When clinopyroxene MnGeO₃ (antiferromagnetic order between adjacent (001) planes) is calculated with B1WC, the theoretical direct gap E_g,dir is 2.305 eV and the maximum atom-resolved spin moment is 4.549 Bohr magnetons. Experiment gives MnGeO3 (C2/c) an ordered moment of 4.29 μB (for Mn, 4 K, neutron powder diffraction).

When B20 RuGe (P213) (+0.75% uniaxial strain along [001]) is calculated with DFT (LDA) (remark: doubtful: the gap is so narrow that the bands may be crossed or inverted), the theoretical direct gap E_g,dir is 0.240 eV. Experimentally, unstrained RuGe (B20 cubic, P213) has a band gap of 0.15 eV (ceramic, electrical resistivity).